First-principles data

YSc2In3N6 (I4mm) | HSE06 hybrid DFT | theoretical band gap 1.6 eV
L11 PdPt (#166) | DFT-LDA | density of states within about 0.2 eV of the Fermi level 1.787 states/eV per atom | mean Fermi velocity 3.595 10⁵ m/s
orthorhombic PdSe2 (Pbca) | rVV10 | lowest optical phonon at the zone centre (negative if imaginary) 65.12 cm⁻¹
copper(II) aluminate spinel | DFT (PBEsol) | volume 9 Å³/atom [lab value: volume = 9.33 Å³/atom (diffraction)]